First-principles data

Task: estimate the PBEsol result for Cs2S2O7 (cesium disulfate) (#1).
Answer: calculated bandgap 5.13 eV

Q: What does r2SCAN+rVV10 give for Li4BaCd (P-3m1)?
A: The ΔHf is -0.08 eV per atom.

Task: estimate the r2SCAN, for one domain at 0 K result for NaOH (R3m).
Answer: magnitude of d33 along [001] 33.8 pC/N

Q: What does r2SCAN give for CaAl2ThO6 (#11)?
A: The ΔHf is -3.56 eV per atom.

As measured, Cu2HgSiSe4 (Pmn21) has a density of 6.248 g/cm³ (wurtz-stannite, 300 K, X-ray).
Q: What does r2SCAN give for Cu2HgSiSe4 (#31)?
A: The ρ is 6.19 g/cm³, the energy above the convex hull of competing phases is -3 meV atom⁻¹ and the cohesive energy (E_coh) is 3.23 eV per atom.

Task: estimate the r2SCAN result for HfTaNb4 (#10).
Answer: magnetization M 0.00 μB per atom

Q: What does r2SCAN+rVV10 give for LiSi6S (#166)?
A: The ρ is 2.23 g/cm³, the energy above the convex hull of competing phases is 37 meV atom⁻¹ and the cohesive energy (E_coh) is 4.54 eV per atom.

Task: estimate the r2SCAN result for vysotskite (palladium(II) sulfide).
Answer: fractional contribution of intermode tunnelling to κph at T = 300 K from the phonon Boltzmann equation in r2SCAN 1 %, lattice thermal conductivity anisotropy ratio κ_max/κ_min at 300 K (BTE, r2SCAN) 1.32, κ_lat along the lowest-conductivity axis (T = 300 K, BTE, r²SCAN) 18.01 W/(m·K), r2SCAN Boltzmann-equation mean phonon linewidth relative to frequency at 300 K 0.3 %, phonon thermal conductivity κph in the direction where it is highest, from the Boltzmann equation with r2SCAN at 300 K 23.80 W/(m·K) and phonon MFP at 50% of cumulative κL at 300 K from the Boltzmann transport equation with r2SCAN 150.1 nm

Q: What does r2SCAN+rVV10 give for ordered K0.25Na0.75Cl (#221)?
A: The ρ is 2.14 g/cm³, the energy above the convex hull of competing phases is 48 meV atom⁻¹ and the cohesive energy (E_coh) is 3.33 eV per atom.

Task: estimate the r2SCAN result for V3IrB4 (#187).
Answer: electrical resistivity at 300 K 29.0 uOhm cm

Task: estimate the r2SCAN+rVV10 result for Y2NiSb4 (P-4m2).
Answer: magnetization M 0.00 μB per atom

Task: estimate the HSE06 result for YB3O6 (yttrium metaborate) (#176).
Answer: calculated bandgap 6.05 eV

Task: estimate the r2SCAN+rVV10 result for Lu2GeC (#194) (wavelength: 450, thickness: 10).
Answer: chroma in the L*a*b* color space 1, fraction of incident solar radiation absorbed by a flat surface 47 %, light transmittance τv of a layer of thickness 10 nm under daylight illumination 32 %, spectral width of the hyperbolic region 0.78 eV and reflectance contrast between polarisations at 450 nm 5 points

Q: What does r2SCAN+rVV10 give for BiOAt (#62)?
A: The conduction-band density of states effective mass is 0.69 m_e, the effective electron mass mn* in the direction of lowest mass is 0.28 m_e, the heaviest principal electron mass is 0.59 m_e, the splitting between the lowest and next conduction bands at the conduction band minimum is 0.02 eV, the DOS effective mass md* for holes is 1.28 m_e and the lowest hole effective mass in any crystal direction is 0.24 m_e.

Q: What does r2SCAN+rVV10 give for ordered SnTe0.5Se0.5 (#40)?
A: The ΔHf is -0.35 eV per atom.

When LiZnGe (P-6m2) is measured, the volume is 16.49 Å³/atom (diffraction).
Task: estimate the r2SCAN result for LiZnGe (#187).
Answer: V/N 16.1 Å^3/atom

Task: estimate the r2SCAN+rVV10 result for cuprite (copper(I) oxide).
Answer: magnetization M 0.00 μB per atom

Q: What does PBEsol give for Pd5InGe (#123)?
A: The phonon-limited resistivity along the most conductive direction at 300 K is 6.95 uOhm cm, the ρ_max/ρ_min over crystal directions is 1.19, the phonon contribution to the electrical resistivity at 77 K (Ziman formula) is 1.43 uOhm cm, the temperature coefficient of the phonon-limited resistivity at 300 K is 0.35 % per K, the electron mean free time in the Drude model at 300 K is 23.9 fs and the ħω_p (PBEsol) is 5.14 eV.

Task: estimate the r2SCAN result for Ba2As (#166).
Answer: ρph(300 K) along the best-conducting direction (r2SCAN) 15.84 uOhm cm, resistivity anisotropy ρ_max/ρ_min (r2SCAN) 8.7, ρph(77 K) from Ziman's formula with r2SCAN 4.83 uOhm cm, r2SCAN phonon-limited TCR at 300 K 0.342 % per K, Drude mean free time of electrons at 300 K from the r2SCAN functional 60.7 fs and Drude plasma frequency calculated with r2SCAN 1.89 eV

Task: estimate the isotropic Eliashberg theory in r2SCAN result for Li2MgB2 (#166).
Answer: isotropic Eliashberg Tc 1.7 K

Q: What does r2SCAN give for AcGe3 (#194)?
A: The V/N is 23.6 Å^3/atom.

Task: estimate the HSE06 result for RbBrClF (#8).
Answer: calculated bandgap 4.16 eV

Q: What does r2SCAN give for ThUC2 (R-3m) (remark: the magnetic order is undecided)?
A: The magnetization M is 0.00 μB per atom.

Q: What does r2SCAN+rVV10 give for La3ScSb3 (#139)?
A: The ΔHf is -1.30 eV per atom.

Task: estimate the rev-vdW-DF2 result for CsPbF3 (cesium lead trifluoride) (#161).
Answer: ΔHf -2.61 eV per atom

Q: What does DD-RSH-CAM with spin-orbit coupling give for CdZn(SeCN)4 (zinc cadmium selenocyanate) (#82)?
A: The calculated bandgap is 5.58 eV.

Task: estimate the r2SCAN result for NbMnCo2 (#225).
Answer: ΔHf -0.23 eV per atom

Q: What does a calculation of effective masses (r2SCAN on HSE06's structure, without spin-orbit coupling) give for Sr2ZnTeO6 (Fm-3m)?
A: The average hole effective mass is 2.06 m_e, the conduction-band density of states effective mass is 0.27 m_e, the effective electron mass mn* in the direction of lowest mass is 0.28 m_e, the heaviest principal electron mass is 0.28 m_e, the splitting between the lowest and next conduction bands at the conduction band minimum is 3.85 eV and the DOS effective mass md* for holes is 5.73 m_e.

Q: What does r2SCAN give for KTaWO6 (#8)?
A: The ρ is 6.85 g/cm³ and the cohesive energy (E_coh) is 6.39 eV per atom.

Q: What does a learned potential, on a structure that the potential relaxed and DFT didn't give for Hf2TiSb (#63)?
A: The V_MLIP (MLIP-relaxed geometry, not DFT-relaxed) is 21.05 Å^3/atom, the formation energy from a machine-learning potential on its own relaxed structure without DFT relaxation is -0.331 eV per atom and the energy relative to competing phases from a machine-learning potential, on a geometry optimized with the potential but not with DFT is 149 meV atom⁻¹.

Task: estimate the r2SCAN+rVV10 result for Na2CdTiS4 (I-4).
Answer: ρ 2.74 g/cm³, energy above the convex hull of competing phases 80 meV atom⁻¹ and cohesive energy (E_coh) 3.86 eV per atom

Task: estimate the HSE06 result for LuZn3N3 (P63/mmc).
Answer: calculated bandgap 1.66 eV